DFT results

FrK2AgAu2Sb2 in C2/m was studied in DFT-r2SCAN, where its density equals 6.591 g/cm³, its mean distance to the nearest neighbour equals 3.077 Å, its lattice constant a equals 10.85 Å, its lattice constant b equals 6.510 Å, its lattice constant c equals 8.227 Å and its β of the conventional cell equals 114.9 °.

the Cr-Ir compound Cr2Ir in Cmcm was studied in DFT-PBEsol, where its density equals 13.29 g/cm³, its mean distance to the nearest neighbour equals 2.523 Å, its lattice constant a equals 2.644 Å, its lattice constant b equals 13.57 Å, its lattice constant c equals 4.127 Å and its mean distance from the Cr site to its 12 nearest neighbours equals 2.600 Å.

Within DFT-r2SCAN, strontium silver fluoride (SrAg6F8) in R-3 is found to have a density of 6.282 g/cm³ and a mean distance to the nearest neighbour of 2.267 Å.

the Ba-Rh-Sn compound BaRh2Sn in P6_3/mmc (-1% biaxial strain in the (10-10) plane) was studied in r2SCAN+SOC, where its density of states within about 0.2 eV of the Fermi level equals 0.646 states/eV per atom.

InGa2Al2P5 in C2221 was studied in DFT-r2SCAN, where its hole mass (harmonic mean over directions) equals 0.329 m_e and its energy relative to the I-4m2 order equals -4.664 meV/atom.

Within rev-vdW-DF2, β-PbO in Pbcm (at 1 GPa) is found to have a computed band gap of 1.92 eV. In experiments on PbO (orthorhombic beta, Pbcm) at ambient pressure, the band gap is 2.5 eV.

Within DFT-r2SCAN, Ti3C2Si in P63/mmc is found to have a volume of 12.0 Å³ per atom. Experiment gives it a volume of 11.96 Å³/atom (diffraction).

Within HSE06+D3, SnZrBr6 in C2/m is found to have a bulk modulus of 14 GPa.